| Compound | Symmetry | System | Theory | Result | measured |
|---|---|---|---|---|---|
| monoclinic In6S7 | P21/m, monoclinic | -1.5% biaxial strain parallel to (001) | HSE06 | theoretical smallest direct gap 0.815 eV | unstrained In6S7 (P21/m): band gap 0.64 eV (single crystal, electrical conductivity and Hall coefficient against temperature) |
| IBr3 | P-1 | - | HSE06+D3 | theoretical smallest direct gap 2.366 eV; hole mass (harmonic mean over directions) 2.051 m_e | - |